How well do first-principles methods describe heterogenite-2H (CoO2H)?

### Volume
| source | value | notes |
|---|---|---|
| DFT (PBE) | 7.8 Å³/atom | calculated |
| r2SCAN+rVV10 | 7.51 Å³/atom | calculated |
| experiment | 7.77 Å³/atom | diffraction |

### Density
| source | value | notes |
|---|---|---|
| DFT (PBE) | 4.89 g/cm³ | calculated |
| r2SCAN+rVV10 | 5.08 g/cm³ | calculated |
| experiment | 4.912 g/cm³ | heterogenite, calculated from X-ray cell |